Q: What does HSE06 give for MgZnTi2O6 in R3?
A: The average volume per atom is 10 Å^3/atom.

Experimentally, Ti2O3 (R-3c) has a volume of 10.44 Å³/atom (diffraction).
Q: What does HSEsol give for corundum-type Ti2O3 in R-3c?
A: The average volume per atom is 10 Å^3/atom.

Q: What does r2SCAN give for ZrTi6Si4 in R-3m, #166?
A: The average volume per atom is 16 Å^3/atom.

Q: What does MACE-MPA-0 (machine-learned potential) give for Ti3Nb2Cr2 in C2/m?
A: The average volume per atom is 16 Å^3/atom.

Task: estimate the PBEsol result for LaTiGe in P4/nmm, #129.
Answer: average volume per atom 22 Å^3/atom

Q: What does PBEsol give for ZrTi2Ni9 in R-3m, #166?
A: The average volume per atom is 12 Å^3/atom.

Task: estimate the OFR2 result for LaPt4Ga6 in P-6m2, #187.
Answer: average volume per atom 17 Å^3/atom

Task: estimate the PBEsol result for Mg4Te3S in Cm, #8.
Answer: average volume per atom 30 Å^3/atom

Experimentally, PtGe2 (Pnnm) has a volume of 17.39 Å³/atom (diffraction).
Task: estimate the r2SCAN result for platinum digermanide in Pnnm, #58.
Answer: average volume per atom 18 Å^3/atom

Task: estimate the r2SCAN+rVV10 result for BaSrTl4S4 in P2/m, #10.
Answer: average volume per atom 30 Å^3/atom

Task: estimate the MACE-MPA-0 (machine-learned potential) result for NaLiNiO2 in P3m1, #156.
Answer: average volume per atom 11 Å^3/atom

Task: estimate the r2SCAN result for Cs5KH4F2 in C2/m, #12.
Answer: average volume per atom 29 Å^3/atom